formula & symmetry & measured & functional & volume [Å³/atom] \\
\hline
Be$_3$PdTe$_4$ & P-4m2, #115 & - & r2SCAN+rVV10 & 23.4 \\
B2 ScPt & Pm-3m, #221 & volume = 17.48 Å³/atom (diffraction) & DFT (PBEsol) & 17.3 \\
Cu2HfSe3 & C2/m & - & r2SCAN+rVV10 & 20.4 \\
MgHgSi$_2$As$_4$ & I-4, #82 & - & HSE06 hybrid DFT & 23.7 \\